According to r²SCAN, a MgPtGa2(113) slab (space group Cmcm) has an electron work function of 4.2 eV.
According to r2SCAN+U, CdNiIn6V8O32 (space group P2/m) has a magnetic moment per atom of 0.0 Bohr magnetons per atom.
At the r²SCAN level, the (11-26) surface of Na4Sn2Si3O12 (space group R-3c) (remark: perhaps lowered by a distortion) shows a γ_surf of 1.2 J m-2.
According to r2SCAN+rVV10, a Ba4MnCu4Al(001) slab (space group P2/m) has an electron work function of 2.7 eV.
At the HSE06 level, Gd7HfV7SiO32 (space group Fmm2) shows a mean atomic volume of 14 Å^3/atom.
At the r²SCAN level, monoclinic Nb6C5 (space group C2/m) shows a magnetic moment per atom of 0.0 Bohr magnetons per atom.
At the r²SCAN level, Sc3GaAs4 (space group P-43m) shows a magnetic moment per atom of 0.0 Bohr magnetons per atom.
According to HSE06, TiGeO4 (space group I4_1md) has a calculated band gap E_g of 3.2 eV.
According to HSE06, Cu2BeSiSeS3 (space group Pc) has a calculated direct band gap of 3.32 eV, a density of 4.00 g/cm³ and a decomposition energy ΔE_d (compound minus competing phases) of 6 meV/atom.
According to r²SCAN, a SrPt3Al2(10-10) slab (space group P6/mmm) has a γ_surf of 1.5 J m-2.
According to r2SCAN+rVV10, K4TeSe (space group P4/mmm) has an enthalpy of formation of -1.2 eV atom⁻¹.
According to r²SCAN, Pa3Si (space group Pm-3m) has an elastic shear modulus of 62 GPa and a Young's modulus E of 158 GPa.
According to r²SCAN, Ca3Al2Hf2SiO12 (space group I-42d) has a magnetic moment per atom of 0.0 Bohr magnetons per atom.
At the HSE06 level, calcium orthogermanate (space group Pbca) shows a calculated direct band gap of 5.23 eV and a calculated band gap including spin-orbit coupling of 5.23 eV.
According to r²SCAN, strontium fluoroberyllate (space group Cmcm) has a magnetic moment per atom of 0.0 Bohr magnetons per atom.
At the r²SCAN level, NaMgSc8N9 (space group R3m) (NM calculation) shows an enthalpy of formation of -1.8 eV atom⁻¹.
According to r²SCAN, a Fe2GeB2(010) slab (space group Cmmm) has a γ_surf of 0.4 J m-2.
At the HSE06 level, bismuth oxytelluride (space group P-3m1) shows a calculated band gap E_g of 1.1 eV.
According to r2SCAN+U+rVV10, KCu3O4 (space group Cmmm) has a density of 4.37 g/cm³.
According to r2SCAN+U, K4Ti3Cl10 (space group P2_1/c) has an elastic shear modulus of 8 GPa and a Young's modulus E of 21 GPa.
According to r2SCAN+rVV10, a zinc selenite(001) slab (space group Pnma) has a γ_surf of 0.4 J m-2.
At the r2SCAN+rVV10 level, KSrCa3Co8GaGe7 (space group P4/nmm) (remark: the magnetic order is undecided) shows a magnetic moment per atom of 0.0 Bohr magnetons per atom.
According to r²SCAN, La6Zn2O6Te2Se3 (space group I-4m2) has a magnetic moment per atom of 0.0 Bohr magnetons per atom.
According to PBEsol, the (211) surface of ZrSb2 (space group I4/mcm) has a γ_surf of 1.1 J m-2.
According to HSE06, Cu2CdSiS4 (space group I-42m) has a calculated band gap E_g of 2.4 eV. Experimentally, Cu2CdSiS4 (Pmn21) has an optical gap of 2.52 eV (at an unstated temperature, by diffuse reflectance spectroscopy).
At the r2SCAN+rVV10 level, a rock-salt erbium antimonide(100) slab (space group Fm-3m) shows an electron work function of 4.2 eV.
At the r²SCAN level, an YMgWO5(100) slab (space group Pbam) shows a valence band maximum below the vacuum level of 4.4 eV.
According to r²SCAN, ordered Mg0.75Cd0.25S (space group P-43m) has a magnetic moment per atom of 0.0 Bohr magnetons per atom.
According to HSE06, Sc17RuTaMo2O36 (space group P1) has a calculated band gap E_g of 2.3 eV.
According to r²SCAN, Y2MgNiO6 (space group P2_1/c) has a bulk elastic modulus of 181 GPa.
According to r²SCAN, a LiNiAl2(001) slab (space group P4/mmm) (NM calculation) has a γ_surf of 1.1 J m-2.
According to r2SCAN+U, Mg8CdMo15O32 (space group Cm) has an energy of the lowest non-ferromagnetic order relative to the ferromagnetic state of -187 meV per magnetic atom.